PET-OMAD-S (machine-learned potential) gives Mg3NP (Pnma) a mean atomic volume of 14.4 A^3/atom.

PBE gives cubic perovskite HgCsF3 a mean atomic volume of 20.4 A^3/atom. Experiment gives it a volume of 19.09 Å³/atom (diffraction).

PET-OMat-S (machine-learned potential) predicts that In2AlAs3 (Cmc21) has a mean atomic volume of 27.4 A^3/atom.

SevenNet-l3i5 (machine-learned potential) gives MnP (Pnma) a mean atomic volume of 11.9 A^3/atom. When it is measured, the volume is 12.34 Å³/atom (diffraction).